formula; symmetry; system; experimental value; functional; cell volume per atom [Å³/atom]
Mg2Pb3Se3S2; Imm2, orthorhombic; -1.5% axial strain in the [100] direction; -; r2SCAN; 24.9
Zn2STe; R3m, rhombohedral; -; -; Stillinger-Weber (force field); 24.3
Cu2TlAlSe4; C2, monoclinic; -; -; PBEsol; 23.2
ScInAl2N4; P3m1; -2% uniaxial strain along [0001]; -; PBEsol; 12.5
In4NPAs2; P-4m2, tetragonal; -; -; SCAN; 23.9
Zr3Pt4Sb4; I-42m, tetragonal; -; -; r2SCAN+D3(BJ); 22.9
FePTe4; C2/m, monoclinic; -; -; r2SCAN+rVV10; 24.8
HfZr3Mo2Si4; Amm2, orthorhombic; -; -; HSE06; 16.8
WSCl4; P-1, triclinic; -; volume = 26.27 Å³/atom (diffraction); PET-OMat-S+D3(BJ) (machine-learned potential); 25.4
C2F6Zn; P21/c, monoclinic; under 2 GPa; -; r2SCAN+D3(BJ); 11.6
Ga3AlP2As2; Fmm2, orthorhombic; (100) in-plane biaxial strain of +0.5%; -; MS2; 21.9
PdAl2; Fm-3m, cubic; (110) in-plane biaxial strain of -1.5%; -; MEAM (force field); 15.5
GaAlNSb; Pmc21, orthorhombic; -; -; WC; 18.6
LaHg2Al; Fm-3m, cubic; -; -; r2SCAN; 24.4
Sc3InN4; Pm-3m, cubic; (001) in-plane biaxial strain of -1%; -; PBEsol; 11.4
Bi3SbS3; P21/m, monoclinic; (100) in-plane biaxial strain of -1%; -; PET-MAD-S 1.6 (machine-learned potential); 30.3
TiZrAl4; F-43m, cubic; -; -; PBEsol; 16.6
Ge8SiC7; P3m1, trigonal; under 0.5 GPa; -; r2SCAN+rVV10; 13.5
InAlPAs; P3m1; -; -; r2SCAN; 24.2
Pb4CdTe5; I4/mmm; +2% biaxial strain in the (001) plane; -; PET-OMAD-S (machine-learned potential); 33.4
TaNbSe8; P422, tetragonal; -; -; PBEsol; 22.0
TaMoSi2C4; P3m1, trigonal; P3m1 site ordering, fraction of unlike pairs = 30%; -; PET-MAD-S 1.6 (machine-learned potential); 11.9
Y2MnZn4Ga3; P-4m2, tetragonal; -; -; LDA; 16.8
Ti2ZrMoC4; C2/m, monoclinic; -; -; HSE06; 10.6